Simulation summary

Compound & Symmetry & System & lab value & Functional & Remark & Ionization potential (IP) [eV] \\
\hline
Cr2Si2TeS5 & - & sheet & - & WC & not the ground state; doubtful & 5.49 \\
Sn$_{4}$S$_{5}$Se$_{3}$ & Pm & 2D sheet, number of layers: 1 & - & LDA & doubtful & 6.30 \\
Sc$_{2}$InGaO$_{6}$(10$\bar{1}$0) slab & P$\bar{3}$m1 & film thickness 5.8 Å & - & PBE & - & 5.77 \\
GaN(10$\bar{1}$0) slab & - & film thickness 11.0 Å & GaN (P63mc): ionisation energy = 7.5 eV (p-type; sum of electron affinity and band gap) & HSE06@PBE & - & 6.53 \\
Zn2SeS & P3m1 & (11-20) surface, 9.7 Å film & - & PBE & - & 5.77 \\
RbBr(110) slab & Pm$\bar{3}$m & film thickness 22.4 Å & - & RPBE & - & 5.11 \\
Na$_{3}$HF$_{2}$(001) slab & C2/m & film thickness 12.7 Å & - & HSE06@PBE & - & 5.46 \\
Na$_{2}$S(010) slab & Pnma & film thickness 4.3 Å & - & LDA & - & 3.45 \\
tiemannite (HgSe) & - & (110) face, film thickness 4.3 Å & HgSe (F-43m): ionisation energy = 5.8 eV (photoelectric threshold) & PBEsol & - & 5.32 \\
Si$_{2}$N$_{2}$O & - & film, in (110) orientation,, ~14 Å thick, outermost N replaced by P & - & HSE06@PBE & - & 6.42 \\
GeSiN2O & P21 & (001) surface, 9.6 Å film & - & PW91 & - & 6.53 \\
CuInSe$_{2}$(11$\bar{2}$0) slab & R3m & film thickness 8.3 Å & CuInSe2 (I-42d): ionisation energy = 5.65 eV (single crystal, (011) face, photoelectron spectroscopy) & PBE & - & 4.82 \\
BiSbSe$_{2}$Te & - & neutral selenium vacancy (next to 2 Bi and 1 Sb) in a sheet, periodic cell with 20 atoms & - & vdW-DF-cx & - & 5.15 \\
ScInN$_{2}$(010) slab & C2/m & film thickness 6.5 Å & - & LDA & - & 4.72 \\
Ag$_{2}$LiCl$_{2}$Br(11$\bar{2}$0) slab & P3m1 & film thickness 5.8 Å & - & PBE+D3 & - & 6.36 \\
In3Ga2P2As3 & R3m & (11-20) surface, 8.4 Å film & - & PBE & - & 5.07 \\